We ran HSE06 on GeNiO6Sb [P-31c, trigonal] and found that its calculated band gap is 0.95 eV.
We ran HSE06 on HNbRh2Ru [P4/mmm, tetragonal] and found that its calculated band gap is 0.00 eV.
When MoO6Sr2Ti [Pmmm, orthorhombic] is calculated with HSE06, the calculated band gap is 0.00 eV.
We ran HSE06 on GdPS2Se2 [P-1, triclinic] and found that its calculated band gap is 2.17 eV.
When Al2K2PuSb4 [C2/m, monoclinic] is calculated with HSE06, the calculated band gap is 0.00 eV.
When Co4Nb5P4 [I4/m, tetragonal] is calculated with r2SCAN, the calculated band gap is 0.00 eV.
When Ag3F9Ti [Cc, monoclinic] is calculated with HSE06, the calculated band gap is 1.07 eV.
We ran HSE06 on Cl8Li3MnNa3 [R-3m, rhombohedral] and found that its calculated band gap is 5.61 eV.
In experiments on Mg3NSb (Pm-3m), the smallest direct gap is 1.3 eV (film, 295 K, optical absorption onset). We ran HSE06 on antiperovskite Mg3NSb and found that its calculated band gap is 1.41 eV.
In experiments on B4C (R-3m), the band gap is 2.09 eV (boron carbide, exact stoichiometry not stated; later revised value). We ran GW (G0W0 from r2SCAN) on B4C [Cm, monoclinic] and found that its calculated band gap is 4.04 eV.
We ran r2SCAN+rVV10 on CsNaNbCl6 [P-31c] and found that its calculated band gap is 0.43 eV.
When Au8In2Si [Cm, monoclinic] is calculated with HSE06, the calculated band gap is 0.00 eV.